DFT results

In experiments on AlAsO4 (P3121), the volume is 13.66 Å³/atom (diffraction). When alpha-AlAsO4 is calculated with MACE-MPA-0+D3(BJ) (machine-learned potential), the volume is 13.9 A^3/atom.
We ran MACE-MPA-0 (machine-learned potential) on ordered Hf1.5Zr1.5O (No. 150) and found that its volume is 17.7 A^3/atom.
We ran PW91 on Al4AsPSb2 (No. 6) and found that its volume is 25.8 A^3/atom.
We ran PBE on InGa2As2Sb (No. 156) and found that its volume is 27.9 A^3/atom.